Benchmark for CsFeS2 (Immm)

Density: calculated: r2SCAN+rVV10 3.71 g/cm³; r2SCAN 3.54 g/cm³; PBE 3.52 g/cm³ | expt.: 3.64 g/cm³ (X-ray density, X-ray diffraction)
Volume: calculated: r2SCAN+rVV10 28.33 Å³/atom; MACE-MPA-0 (machine-learned potential) 26.98 Å³/atom; PBE 29.79 Å³/atom; r2SCAN 29.63 Å³/atom; SevenNet-0 (machine-learned potential) 29.48 Å³/atom | expt.: 28.79 Å³/atom (diffraction)